{"compound": "orthorhombic BiPO4", "space_group": "Cmcm, No. 63", "experimental value": "BiPO4 (P21/m): volume 13.44 Å³/atom (diffraction)", "method": "DFT (r2SCAN)", "cell volume per atom [A^3/atom]": 14}
{"compound": "tetragonal SrCuSF", "space_group": "P4/nmm, No. 129", "experimental value": "volume 16.94 Å³/atom (diffraction)", "method": "DFT (r2SCAN)", "cell volume per atom [A^3/atom]": 17}
{"compound": "hexagonal CsLaO2", "space_group": "P6_3/mmc, No. 194", "method": "r2SCAN+rVV10", "cell volume per atom [A^3/atom]": 21}
{"compound": "monoclinic KVTeO6", "space_group": "P2_1/m, No. 11", "method": "r2SCAN+U", "cell volume per atom [A^3/atom]": 16}
{"compound": "tetragonal PtIn2", "space_group": "I4/mcm, No. 140", "experimental value": "PtIn2 (Fm-3m): volume 21.48 Å³/atom (diffraction)", "method": "DFT-PBE", "cell volume per atom [A^3/atom]": 21}
{"compound": "orthorhombic LiPN2", "space_group": "Pna2_1, No. 33", "experimental value": "LiPN2 (I-42d): volume 9.31 Å³/atom (diffraction)", "method": "DFT (r2SCAN)", "cell volume per atom [A^3/atom]": 9}
{"compound": "Li2OsO5", "space_group": "I4mm", "method": "r2SCAN+rVV10", "cell volume per atom [A^3/atom]": 13}
{"compound": "β-BaCu4S3", "experimental value": "volume 18.24 Å³/atom (diffraction)", "method": "DFT (r2SCAN)", "cell volume per atom [A^3/atom]": 17}